Calculated properties

| crystal | space group | case | functional | remark | result | measured |
|---|---|---|---|---|---|---|
| Ge2HfN4 | Pm | - | DFT-PBEsol | - | a-axis lattice constant 8.106 Å; unit-cell edge length b 3.198 Å; c-axis lattice parameter 8.305 Å; ρ_calc 6.521 g/cm^3; mean nearest-neighbour distance 1.877 Å; angle between the a and c axes of the conventional cell 116.1 ° | - |
| Mg3MnO4 | C2/m | -1.5% uniaxial strain along [001] | DFT-PBEsol | - | a-axis lattice constant 10.06 Å; unit-cell edge length b 3.012 Å; c-axis lattice parameter 5.155 Å; ρ_calc 4.145 g/cm^3; mean nearest-neighbour distance 2.100 Å; d_min(Mg–first shell) 2.091 Å | - |
| PrCrC2 | P4_1 | - | DFT-PBE | - | a-axis lattice constant 3.909 Å; c-axis lattice parameter 14.90 Å | - |
| Mo4S7Se | Cm | +0.8% biaxial strain in the (100) plane | r2SCAN+D3(BJ) | - | a-axis lattice constant 25.39 Å; unit-cell edge length b 3.211 Å; c-axis lattice parameter 5.559 Å; ρ_calc 5.161 g/cm^3; mean nearest-neighbour distance 2.415 Å; d_min(Se–first shell) 2.521 Å | - |
| Ca2FePO6 | Cmc2_1 | - | PBE+U | - | a-axis lattice constant 8.994 Å; unit-cell edge length b 11.23 Å; c-axis lattice parameter 5.236 Å | - |
| WMoO6 | Pmm2 | -1.2% biaxial strain in the (001) plane | DFT-PBE | - | a-axis lattice constant 3.745 Å; unit-cell edge length b 7.444 Å; c-axis lattice parameter 4.109 Å; ρ_calc 5.447 g/cm^3; mean nearest-neighbour distance 1.813 Å; d_min(W–first shell) 1.754 Å | - |
| monoclinic niobium ditelluride | C2/m | at 6 GPa | PBE+D3(BJ) | - | a-axis lattice constant 13.90 Å; unit-cell edge length b 3.518 Å; c-axis lattice parameter 8.899 Å; ρ_calc 8.399 g/cm^3; mean nearest-neighbour distance 2.711 Å; d_min(Te–first shell) 2.653 Å | NbTe2 (C2/m): a = 19.39, b = 3.64, c = 9.38 Å (powder, X-ray diffraction, on the paper's own axes); NbTe2 (C2/m) at ambient pressure: density 7.6 g/cm³ |
| Pb5S3Te2 | R-3m | +0.8% biaxial strain in the (0001) plane | DFT-PBEsol | - | a-axis lattice constant 4.359 Å; c-axis lattice parameter 52.43 Å; ρ_calc 8.011 g/cm^3; mean nearest-neighbour distance 3.022 Å; d_min(Te–first shell) 3.195 Å; maximum first-shell Te–neighbour separation r_max 3.198 Å | - |
| Ag2MnFeF7 | Imma | - | PBE+U | - | a-axis lattice constant 7.613 Å; unit-cell edge length b 10.77 Å; c-axis lattice parameter 7.862 Å | a = 7.49, b = 10.612, c = 7.731 Å (powder, on the paper's own axes) |
| AuGaSTe | R3m | at 0.5 GPa | PBE+D3(BJ) | - | a-axis lattice constant 4.183 Å; c-axis lattice parameter 19.98 Å; ρ_calc 7.016 g/cm^3; mean nearest-neighbour distance 2.402 Å; d_min(Ga–first shell) 2.242 Å; maximum first-shell Ga–neighbour separation r_max 2.242 Å | - |
| Bi2Te3 (bismuth telluride) | R-3m | +0.75% biaxial strain in the (0001) plane | PBE+D3(BJ) | - | a-axis lattice constant 4.417 Å; c-axis lattice parameter 29.88 Å; ρ_calc 7.900 g/cm^3; mean nearest-neighbour distance 3.109 Å; d_min(Bi–first shell) 3.075 Å; maximum first-shell Bi–neighbour separation r_max 3.244 Å | unstrained Bi2Te3 (tellurobismuthite, R-3m): a = 4.383, c = 30.487 Å (hexagonal axes), density 7.815 g/cm³ |
| NaVOF3 | C2/m | - | PBE+U | - | a-axis lattice constant 13.39 Å; unit-cell edge length b 7.490 Å; c-axis lattice parameter 6.694 Å; angle between the a and c axes of the conventional cell 103.1 ° | - |
| WO3 (tungsten trioxide) | P-42_1m | +2% biaxial strain in the (001) plane | DFT-PBE | - | a-axis lattice constant 7.799 Å; c-axis lattice parameter 3.800 Å; ρ_calc 6.662 g/cm^3; mean nearest-neighbour distance 1.817 Å; d_min(W–first shell) 1.800 Å; maximum first-shell W–neighbour separation r_max 2.115 Å | unstrained WO3 (P21/c): density 7.3 g/cm³ |
| Al2PSb | P4/mmm | - | DFT-PBEsol | - | a-axis lattice constant 3.835 Å; c-axis lattice parameter 5.383 Å; ρ_calc 4.335 g/cm^3; mean nearest-neighbour distance 2.692 Å; d_min(Al–first shell) 2.692 Å; maximum first-shell Al–neighbour separation r_max 2.712 Å | - |
| NaLaZr2O6 | I-42m | -3% biaxial strain in the (001) plane | DFT-PBE | - | a-axis lattice constant 5.563 Å; c-axis lattice parameter 8.568 Å; ρ_calc 5.516 g/cm^3; mean nearest-neighbour distance 2.173 Å; d_min(Na–first shell) 2.684 Å; maximum first-shell Na–neighbour separation r_max 2.781 Å | - |
| Ru4SiPd | P-6m2 | - | DFT-PBE | - | a-axis lattice constant 4.300 Å; c-axis lattice parameter 5.281 Å; ρ_calc 10.58 g/cm^3; mean nearest-neighbour distance 2.527 Å | - |
| BaTiO3 (barium titanate) | Amm2 | +3% uniaxial strain along [100] | DFT-PBE | - | a-axis lattice constant 4.099 Å; unit-cell edge length b 5.709 Å; c-axis lattice parameter 5.741 Å; ρ_calc 5.765 g/cm^3; mean nearest-neighbour distance 2.083 Å; d_min(Ti–first shell) 1.860 Å | BaTiO3 (Amm2): a = 3.99, b = 5.669, c = 5.682 Å (diffraction, on the paper's own axes); unstrained BaTiO3 (P4mm): density 6.017 g/cm³ |
| MnFeO3 | R3c | at 12 GPa | DFT-PBEsol | - | a-axis lattice constant 4.639 Å; ρ_calc 6.348 g/cm^3; mean nearest-neighbour distance 1.855 Å; d_min(O–first shell) 1.851 Å; maximum first-shell O–neighbour separation r_max 1.940 Å; ΔV/V -12.28 % | MnFeO3 (bixbyite, Ia-3) at ambient pressure: density 4.945 g/cm³ |
| Fe4V4Ge7 | I4/mmm | - | DFT-PBE | - | a-axis lattice constant 12.87 Å; c-axis lattice parameter 4.931 Å | - |
| CsRbAu2 | Fm-3m | - | DFT-PBE | - | a-axis lattice constant 8.594 Å; ρ_calc 6.407 g/cm^3; mean nearest-neighbour distance 3.721 Å | - |
| Chevrel-phase Mo6InSe8 | - | - | DFT-PBEsol | - | a-axis lattice constant 9.431 Å; c-axis lattice parameter 11.92 Å; ρ_calc 7.173 g/cm^3; mean nearest-neighbour distance 2.548 Å; d_min(Se–first shell) 2.499 Å; maximum first-shell Se–neighbour separation r_max 2.690 Å | - |
| Ba2FeNbO6 (barium iron niobate) | P4/mmm | - | DFT-PBEsol | not the ground state | a-axis lattice constant 3.998 Å; c-axis lattice parameter 8.236 Å; ρ_calc 6.553 g/cm^3; mean nearest-neighbour distance 2.138 Å | - |
| delta-molybdenum mononitride | P6_3mc | - | DFT-PBE | - | a-axis lattice constant 5.743 Å; c-axis lattice parameter 5.659 Å; ρ_calc 9.036 g/cm^3; mean nearest-neighbour distance 2.146 Å | a = 5.725, c = 5.608 Å (hexagonal, N superlattice); MoN (hexagonal): density 9.2 g/cm³ (298 K) |
| Zr3GeO8 | Immm | +2% uniaxial strain along [010] | DFT-PBE | - | a-axis lattice constant 6.351 Å; unit-cell edge length b 6.924 Å; c-axis lattice parameter 6.797 Å; ρ_calc 5.270 g/cm^3; mean nearest-neighbour distance 2.011 Å; d_min(Zr–first shell) 2.065 Å | - |